cubic perovskite barium titanium oxide by r2SCAN => formation energy -3.40 eV/atom; vs observed: BaTiO3 (P4mm): formation enthalpy -1647 kJ/mol (298 K)
scandium indium aluminum nitride Sc2InAl2N5 (Imm2), Imm2 order with 68% unlike pairs by PBEsol => volume 10.4 Å³/atom
Pb2Bi2Se5 (P-3m1) by r2SCAN+rVV10 => lowest optical phonon at the zone centre (negative if imaginary) 24.37 cm⁻¹
gallium nitride Ga4N (P-43m) by LDA => formation energy 0.15 eV/atom
indium scandium oxide InScO3 (P63/mmc) by PBE (remark: doubtful: it includes the strain energy of another functional's geometry) => formation energy -2.48 eV/atom
MnFe2Co4Ni5 (Pmmm) by r2SCAN+rVV10 => net magnetic moment 1.64 μB/atom
lutetium scandium aluminum oxide Lu2ScAlO6 (P-6m2) by MACE-MPA-0 (machine-learned potential) => bulk modulus 162 GPa
Si3CGe2 (P3m1), -4.5% biaxial strain in the (0001) plane by PBEsol => lattice constant a 3.479 Å, lattice constant c 9.365 Å, density 4.087 g/cm³, mean distance to the nearest neighbour 2.125 Å, shortest distance from Ge to its first shell of neighbours 2.288 Å, longest distance from Ge to its first shell of neighbours 2.389 Å
plumbous oxide (PbO), two-dimensional crystal by PBE => electron affinity 2.06 eV
scandium copper indium oxide ScCu2InO4 (C2/m), -4.5% biaxial strain in the (010) plane by PBEsol => lattice constant a 11.11 Å, lattice constant b 3.407 Å, lattice constant c 5.397 Å, density 5.782 g/cm³, mean distance to the nearest neighbour 1.855 Å, shortest distance from In to its first shell of neighbours 2.110 Å
CuFMgN (P3m1) by SevenNet-0 (machine-learned potential) (remark: without LO-TO splitting) => highest zone-center phonon frequency 737 cm-1
O4SnTe (Cmmm), at 5 GPa by PBE+D3(BJ) => volume 13.4 Å³/atom
C5Ge3W2 (I-4m2) by PET-MAD-S 1.6 (machine-learned potential) => elastic constant C44 39.88 GPa, Poisson's ratio (Hill average) 0.364, longitudinal speed of sound in a polycrystal 5.574 km/s, transverse speed of sound in a polycrystal 2.579 km/s, elastic Debye temperature 374.4 K
trigonal tellurium by r2SCAN => volume 36.1 Å³/atom; vs observed: volume 33.94 Å³/atom (diffraction)
MoSSe (P-6m2), -0.8% biaxial strain in the (0001) plane by PBE+D3(BJ) => energy relative to the unstrained cell 2.053 meV/atom, mean in-plane stress, positive in tension -2.076 GPa
N2SSiSr6 (P4/mmm) by PBEsol => density 3.962 g/cm³, mean distance to the nearest neighbour 2.714 Å, lattice constant a 5.032 Å, lattice constant c 10.16 Å, mean distance from the Si site to its 12 nearest neighbours 3.496 Å